Calculated properties

We ran r2SCAN on BaSrP4N8 (Imm2) and found that its bulk modulus K is 141 GPa.

We ran r2SCAN on SrIrZn2 (R-3m) and found that its bulk modulus K is 74 GPa.

When orthorhombic La3Pd2Au2Zn4 (Immm, #71) is calculated with r2SCAN, the bulk modulus K is 84 GPa.

We ran PBE on RbNaTe (P4/nmm) and found that its bulk modulus K is 16 GPa.

We ran r2SCAN on monoclinic NaF3 (C2/m, #12) and found that its bulk modulus K is 28 GPa.

When Tc2N (P63/mmc) is calculated with r2SCAN, the bulk modulus K is 366 GPa.

We ran r2SCAN on hexagonal LaAuGe (P-6m2, #187) and found that its bulk modulus K is 87 GPa.

When orthorhombic CdSb (Pbca, #61) is calculated with r2SCAN+rVV10, the bulk modulus K is 49 GPa.

We ran r2SCAN on tetragonal LaAlSi (I-4m2, #119) and found that its bulk modulus K is 81 GPa.

When Heusler Pd2TiAl (Fm-3m, #225) is calculated with r2SCAN, the bulk modulus K is 172 GPa.

We ran r2SCAN on monoclinic NaLi(N3)2 (C2/m, #12) (no spin) and found that its bulk modulus K is 32 GPa.

When cubic NpNi (Fd-3m, #227) (no spin) is calculated with r2SCAN, the bulk modulus K is 213 GPa.

When hexagonal TaSi2 is calculated with PBE, the bulk modulus K is 185 GPa. Experimentally, it has a bulk modulus of 192.5 GPa (295 K, resonant ultrasound spectroscopy).

We ran r2SCAN on trigonal NaCd4As3 (P-3m1, #164) and found that its bulk modulus K is 39 GPa.

When monoclinic CoAsO4 (P21/c, #14) (no spin) is calculated with PBE, the bulk modulus K is 195 GPa.

When GaNbO4 (P2/c) is calculated with r2SCAN, the bulk modulus K is 214 GPa.